Crystal; Symmetry; System; Method; Result
Ge1 Mg1 Rh2; Pnma; -; DFT-r2SCAN; V/N 15 Å^3/atom
Al5 Bi1 Mn4; P4/nmm; -; DFT-r2SCAN; "mass density 5.68 g/cm3; atomization energy per atom 3.55 eV atom⁻¹; DOS at the Fermi level 0.346 per eV per atom"
Ba1 Cd2 Pt1; Cmcm; (010) surface; DFT-PBE; surface formation energy 0.5 J m-2
Bi1 Cl4 Cs2 F1; P4/mmm; -; r2SCAN+rVV10; E_f -2.1 eV atom⁻¹
CsNaPd4Ge4; Pmc21; -; DFT-r2SCAN; magnetization M 0.0 μB per atom
C2 Cs2 O6 Zn1; I-42d; -; a hybrid's calculation of manganese's light (HSE06 ΔSCF on r2SCAN+U's structure, scaled to measurement); luminescence energy of divalent manganese 2.21 eV
Cu1 Te2 Y1; Pnma; -; DFT-r2SCAN; V/N 28 Å^3/atom
Ce1 Cu2 O4 Sr1; C2/c; -; DFT-HSE06; theoretical direct gap Eg^dir 2.74 eV